Ge2Lu2O5 (No. 164)
functional: DFT (LDA)
reciprocal of the direction-averaged inverse hole effective mass: 1.594 m_e
median energy of optical transitions: 4.879 eV

Y3NiLiCuAl3 (P-62c), +0.8% biaxial strain in the (0001) plane
functional: DFT-PBEsol
mean atomic volume: 19.0 Å³ per atom

Pb3S4Sn (No. 12), C2/m-ordered, unlike-pair fraction 46%
functional: DFT-r2SCAN
mean atomic volume: 26.2 Å³ per atom

F6HgTc (No. 12), +1.12% shear deformation between [001] and [010]
functional: rev-vdW-DF2
calculated Eg: 0.00 eV

CaCdO2 (No. 129)
functional: DFT-HSE06
calculated Eg: 2.48 eV
experiment: Cd0.5Ca0.5O (alloy, Fm-3m): optical gap = 2.83 eV

strontium aluminum niobate (No. 225)
functional: r2SCANh
mean atomic volume: 11.7 Å³ per atom

hexagonal WC (P-6m2), -2.4% uniaxial strain along [1-100]
functional: DFT (LDA)
DOS within ~0.2 eV of EF: 0.142 states/eV per atom
E(ε) − E(0): 11.44 meV/atom
tension-positive uniaxial stress: -15.80 GPa

CaO2Zn (No. 59), biaxial ε∥ = +1.2%, (001) plane
functional: rigid-ion Morse (force field)
E(ε) − E(0): 2.646 meV/atom
avg. in-plane stress (+ = tension): 3.022 GPa

Mo2Se8TaW (No. 156)
functional: HSE06+D3(BJ)
DOS within ~0.4 eV of EF: 0.159 states/eV per atom

MnRh2Zr (No. 123)
functional: DFT (LDA)
total magnetic moment per atom: 0.00 Bohr magnetons per atom

C6H2F4O2 (No. 14), at 1 GPa
functional: HSE06+D3
mean atomic volume: 10.1 Å³ per atom

CuGeOS (P4/nmm)
functional: PBEsol+DMFT
largest persistent d-electron local moment in the paramagnet: 0.021 μB
maximum short-time (τ = 0) d-shell moment: 0.482 μB
mass enhancement m*/m: 1.017

S4SnZr (No. 115)
functional: DFT-HSE06
a: 7.358 Å
c-axis lattice parameter: 10.50 Å
theoretical density: 3.952 g/cm^3
average nearest-neighbor distance: 2.551 Å
shortest S nearest-neighbour distance: 2.544 Å
distance from S to its farthest first-shell neighbor: 2.625 Å

Fe2GeNi9 (No. 123)
functional: r2SCAN+rVV10
total magnetic moment per atom: 0.96 Bohr magnetons per atom

Sc2SeSi (No. 166)
functional: SevenNet-l3i5 (machine-learned potential)
formation energy per atom: -1.16 eV atom⁻¹

Cd5S2Te4Zn (No. 156)
functional: DFT (LDA)
remark: doubtful: it includes the strain energy of another functional's geometry
formation energy per atom: -0.44 eV atom⁻¹

Ta2CSeTe (P3m1)
functional: rev-vdW-DF2
mean atomic volume: 18.4 Å³ per atom

STe5Zn6 (No. 156)
functional: PBEsol+D3(BJ)
calculated minimum direct band gap: 0.498 eV

CdSe2Te (No. 12)
functional: r2SCAN+D3(BJ)
remark: without LO-TO splitting
highest optical phonon frequency at Γ: 193 cm⁻¹

C8H20AuF6N4P (C2/m)
functional: HSE06+D3
mean atomic volume: 9.3 Å³ per atom
experiment: volume = 9.40 Å³/atom (90 K, diffraction)

calcium squarate (No. 141), -1.6% strain applied along the [100] axis
functional: TM
remark: doubtful
reciprocal of the direction-averaged inverse hole effective mass: 3.078 m_e

Fe5GaV4 (No. 123)
functional: PET-OMat-S (machine-learned potential)
elastic constant C44: 83.06 GPa
Hill-averaged Poisson ratio: 0.338
vL (polycrystal): 5.925 km s⁻¹
shear sound speed (polycrystalline): 2.929 km s⁻¹
Debye temperature (elastic): 428.7 K

Ta2NbW2Mo4 (C2/m)
functional: DFT-r2SCAN
formation energy per atom: -0.14 eV atom⁻¹

full-Heusler Co2FeGa
functional: HSEsol
calculated Eg: 0.00 eV
experiment: band gap = 0 eV (metallic, no gap)